Calculated properties

Calculations on Li2CdGeSe4 (space group I-4, tetragonal) with HSEsol yield a computed least direct gap of 2.82 eV, a density of 4.41 g/cm³ and an energy above competing phases of 5 meV/atom. When Li2CdGeSe4 (Pna21) is measured, the band gap is 2.5 eV (powder, diffuse reflectance). When Li2CdGeSe4 (orthorhombic) is measured, the density is 4.357 g/cm³ (calculated from X-ray cell). Calculations on MnVF4 (space group Cmmm) with r2SCAN with spin-orbit coupling in second variation yield an orbital moment of the most magnetic atom in r2SCAN of 0.000 μB. With HSEsol, we obtain for Cs2AgIBr2 (space group Cmc21, orthorhombic) a computed band gap of 3.42 eV. Experimentally, Cs2AgIBr2 (Pnma) has a band gap of 3.53 eV (powder, UV-vis absorption). With r²SCAN, we obtain for Ti6Pd2Cd (space group I4/mmm, tetragonal) a volume of 16.7 Å³/atom. With r²SCAN, we obtain for SrEuNI (space group C2/m) a largest atomic moment of 6.68 μB, a magnetisation of 0.78 T, a size of the spin polarisation at Fermi level of 100 % and a lead of parallel spins over the best other order of 2 meV per magnetic atom. Calculations on TlSbO2 (space group C2/c) with HSE06+D3 yield a computed band gap of 1.66 eV. With r²SCAN, we obtain for Ba2PBr (space group R-3m, rhombohedral) a density of 4.25 g/cm³, an energy above competing phases of -82 meV/atom and a cohesive energy of 4.05 eV/atom. Experimentally, it has a density of 4.33 g/cm³ (anti-α-NaFeO2 type). Calculations on Na6(C2)(CN2)2 (space group C2/m, monoclinic) with HSE06 yield a computed least direct gap of 5.43 eV. With r2SCAN+U, we obtain for LiAg2BiNiO5 (space group Cmcm, orthorhombic) a computed band gap of 0.37 eV. With r²SCAN, we obtain for Cs2SF6 (space group Fm-3m, cubic) a volume of 20.3 Å³/atom. Calculations on SrMnSi2O6 (space group C2/c, monoclinic) with r2SCAN+U yield a computed least direct gap of 3.97 eV. Calculations on Lu2BeO4 (space group Pnma) with r²SCAN yield a computed band gap of 4.36 eV.